formula, space group, case, theory, remark, result, expt.
monoclinic W2MoS3Se3, "Cm, no. 8", "ultrathin sheet, 1L nanosheet", r2SCAN+rVV10, doubtful, ionization potential 5.77 eV, -
(001) monoclinic Al4GeO8 surface, "C2/m, no. 12", t_film = 22.9 Å, r2SCAN, doubtful: it includes the strain energy of another functional's geometry, surface energy 1.74 J/m2, -
rock-salt TiN, Fm-3m, "(110) surface, 9.0 Å film", PBE, -, surface energy 2.59 J/m2, -
Ni2Ge, Pnma, "(001) surface, 3.6 Å film", LDA, doubtful: it includes the strain energy of another functional's geometry, surface energy 2.30 J/m2, -
(010) orthorhombic ordered PbS0.8Se0.2 surface, "Immm, no. 71", t_film = 11.9 Å, LDA, -, ionization potential 4.63 eV, -
monoclinic indium gallium aluminum nitride InGaAl2N4, "Pm, no. 6", "neutral Al vacancy (site 2 of 2), supercell size: 32 atoms, reference: pure elements", PET-OMat-S (machine-learned potential), -, formation energy 8.74 eV, -
Zr2N, P42/mnm, "(001) surface, 4.9 Å film", PBE, -, density of states within about 0.2 eV of the Fermi level 0.949 states/eV per atom, -
rhombohedral InPb intermetallic, "R-3m, no. 166", "(11-20) surface plane, t_film = 7.0 Å", PBE, -, surface energy 0.33 J/m2, -
SiGe, P3m1, "(11-20) surface, 7.9 Å film, hydrogen-capped", LDA, doubtful: it includes the strain energy of another functional's geometry, surface energy relative to the bulk and H2 molecules 0.174 J/m², -
(11-20) trigonal ordered Ga0.5Al0.5N surface, "P3m1, no. 156", t_film = 9.5 Å, LDA, doubtful: it includes the strain energy of another functional's geometry, surface energy 2.22 J/m2, -
Li4NCl, R-3m, -, revPBE, -, calculated smallest direct gap 1.766 eV, -
trigonal SnSi2Ge3, "P3m1, no. 156", -, PBEsol, -, shear modulus (Hill average) 43.17 GPa; Young's modulus (Hill average) 107.0 GPa; elastic constant C11 128.8 GPa; elastic constant C12 40.65 GPa; elastic constant C13 33.12 GPa; elastic constant C33 145.9 GPa, -
InSb, I-4m2, "Sn substituting for In, under +1% of biaxial strain in the (001) plane, 6.25% Sn", PBEsol, -, lattice constant a 4.658 Å; lattice constant c 6.487 Å; mean distance from the doped site to its 4 nearest neighbours 2.880 Å; change in volume per atom 0.611 %, -
trigonal TiSi3C4, "P3m1, no. 156", -, PET-OMAD-S (machine-learned potential), -, formation energy -0.16 eV/atom, -
orthorhombic tantalum oxide Ta2O5, "Cmmm, no. 65", "Ti dopant on a Ta site, 1 out of 8", PBE+U, doubtful, net spin moment of the cell 0.023 μB; largest spin moment on one atom 0.003 μB, -
(001) orthorhombic hafnium tantalum silicide HfTa2Si6 surface, "C222, no. 21", t_film = 13.3 Å, PBEsol, -, work function 4.25 eV, -
Ag3PS4, Pmn21, -, PBEsol, -, volume 20.6 Å³/atom, volume = 21.32 Å³/atom (diffraction)
NbSSe, Pm, "sheet, 2 layers", LDA, -, work function 6.15 eV, -
orthorhombic scandium niobium gallium antimonide ScNbGa2Sb2, "Amm2, no. 38", -, MACE-MPA-0 (machine-learned potential), -, shear modulus (Hill average) 44.17 GPa; Young's modulus (Hill average) 114.1 GPa, -
monoclinic Cd2MgZnS3Te, "Pm, no. 6", -, AM05, doubtful: it includes the strain energy of another functional's geometry, formation energy -0.71 eV/atom, -
Cu, -, "(110) film, about 9 Å thick, with Ni for the outermost Cu", PBEsol, doubtful, density of states within about 0.2 eV of the Fermi level 0.924 states/eV per atom, -
tetragonal NaBi intermetallic, "P4/mmm, no. 123", "(110) surface plane, t_film = 14.4 Å", r2SCAN, doubtful, density of states within about 0.2 eV of the Fermi level 0.415 states/eV per atom, -
(100) tetragonal barium platinum silicide BaPtSi3 surface, "I4mm, no. 107", t_film = 8.8 Å, AM05, doubtful: it includes the strain energy of another functional's geometry, surface energy 1.00 J/m2, -
In5P3Sb2, R3m, -, PBE, doubtful: it includes the strain energy of another functional's geometry, formation energy -0.12 eV/atom, -